Computed values

SnMn3N (space group P-4m2)
functional: LAK
average DOS within approximately ±0.4 eV of the Fermi level: 0.640 states/eV per atom
largest on-site spin moment: 3.402 μ_B
expt.: SnMn3N (Pm-3m): ordered moment = 2.5 μB (powder, for Mn, 250 K, neutron diffraction)

ordered Ta0.5Nb0.5W (space group C2/m), C2/m order with 67% unlike pairs
functional: revPBE
average DOS within approximately ±0.4 eV of the Fermi level: 0.699 states/eV per atom

InCu3O2 (space group Cmme)
functional: PBEsol
average DOS within approximately ±0.4 eV of the Fermi level: 0.237 states/eV per atom

TiCrCN (space group Cm)
functional: PBE
average DOS within approximately ±0.4 eV of the Fermi level: 0.352 states/eV per atom
largest on-site spin moment: 1.697 μ_B

Ni7PtGe2Si6 (space group Pm), +2.4% biaxial strain in the (010) plane, other dimensions held
functional: PBEsol
average DOS within approximately ±0.4 eV of the Fermi level: 0.315 states/eV per atom
energy difference ΔE with respect to the unstrained lattice: 16.03 meV/atom
mean in-plane stress σ_∥ (positive = tensile): 8.170 GPa

PdPtNb2Si2 (space group Pmn21), +3% biaxial strain in the (001) plane
functional: r2SCAN
average DOS within approximately ±0.4 eV of the Fermi level: 0.514 states/eV per atom

NiO, sheet
functional: PBE
average DOS within approximately ±0.4 eV of the Fermi level: 0.854 states/eV per atom
spin polarization near E_F: -46.34 %
largest on-site spin moment: 0.920 μ_B

W2MgCaSe8 (space group I-4)
functional: PBEsol
average DOS within approximately ±0.4 eV of the Fermi level: 0.194 states/eV per atom